In the lab, ZrO2 (P21/c) shows a bulk modulus of 159 GPa (powder, 298 K, synchrotron X-ray diffraction under hydrostatic pressure). t-zirconia was studied in PET-OMat-S+D3(BJ) (machine-learned potential), where its compression modulus equals 180 GPa. rhombohedral Cd<sub>5</sub>F<sub>5</sub>LiO<sub>3</sub> (R3m, no. 160) was studied in SevenNet-l3i5+D3(BJ) (machine-learned potential), where its compression modulus equals 70 GPa. Within PBE+D3(BJ), cubic BiNSr<sub>3</sub> (Pm-3m, no. 221) is found to have a compression modulus of 45 GPa. HfZrN2 (P4/mmm) (on the lattice of HfTiN2) was studied in MACE-MPA-0 (machine-learned potential), where its compression modulus equals 441 GPa. tetragonal Li<sub>2</sub>Se<sub>2</sub>V (P-4m2, no. 115) was studied in MACE-MPA-0 (machine-learned potential), where its compression modulus equals 28 GPa. Within PET-MAD-S 1.6 (machine-learned potential), orthorhombic BeS<sub>2</sub>SeZn<sub>2</sub> (Imm2, no. 44) is found to have a compression modulus of 75 GPa. orthorhombic Ni<sub>3</sub>Pd<sub>3</sub>Sn<sub>2</sub> (Pmm2, no. 25) was studied in PET-OMat-S (machine-learned potential), where its compression modulus equals 152 GPa. Within PET-MAD-S 1.6 (machine-learned potential), orthorhombic Cu<sub>6</sub>TaTi (Pmm2, no. 25) is found to have a compression modulus of 156 GPa. Within PBE, cubic ScSi<sub>4</sub>Sn<sub>3</sub> (Pm-3m, no. 221) is found to have a compression modulus of 67 GPa. tetragonal sodium monophosphide (NaP) (P4/mmm, no. 123) was studied in PBEsol, where its compression modulus equals 52 GPa. orthorhombic Fe<sub>2</sub>Mo<sub>2</sub>NbSc (Imm2, no. 44) was studied in SevenNet-l3i5 (machine-learned potential), where its compression modulus equals 180 GPa. Within SevenNet-l3i5 (machine-learned potential), MnCoNi2 (C2/m) is found to have a compression modulus of 162 GPa. Within SevenNet-l3i5 (machine-learned potential), Mg3Zn4O7 (R3m) (R3m order with 29% unlike pairs) is found to have a compression modulus of 124 GPa. Within PET-OMAD-S (machine-learned potential), Sc3Ga2N5 (C2/m) is found to have a compression modulus of 210 GPa. Experimentally, Fe (Im-3m) has a bulk modulus of 160 GPa (approximate value). Within PBEsol, bcc iron is found to have a compression modulus of 227 GPa. Experiment gives Pd (Fm-3m) a bulk modulus of 190.9 GPa (fcc). cubic palladium (Pd) (Fm-3m, no. 225) was studied in optB86b-vdW, where its compression modulus equals 189 GPa. Within MACE-MPA-0 (machine-learned potential), monoclinic Ni<sub>3</sub>RuSi<sub>4</sub> (Pm, no. 6) is found to have a compression modulus of 170 GPa. Ga2AlSb3 (I-4m2) was studied in PBE, where its compression modulus equals 47 GPa. ReSSe (R3m) (on the lattice of WSSe) was studied in PBE+D3(BJ), where its compression modulus equals 40 GPa. monoclinic B<sub>6</sub>N<sub>5</sub>P (Cm, no. 8) was studied in PBEsol, where its compression modulus equals 315 GPa. monoclinic InN<sub>2</sub>Sc (C2, no. 5) was studied in SevenNet-0 (machine-learned potential), where its compression modulus equals 173 GPa. Within MACE-MPA-0 (machine-learned potential), orthorhombic FeMnPd<sub>5</sub>Pt (Pmmm, no. 47) is found to have a compression modulus of 169 GPa. When AlN (P63mc) is measured, the bulk modulus is 202 GPa (wurtzite). wurtzite aluminum nitride (P6<sub>3</sub>mc, no. 186) was studied in PBE+D3, where its compression modulus equals 200 GPa. Within PET-OMAD-S (machine-learned potential), Cd3HgZnSe5 (Cc) is found to have a compression modulus of 54 GPa.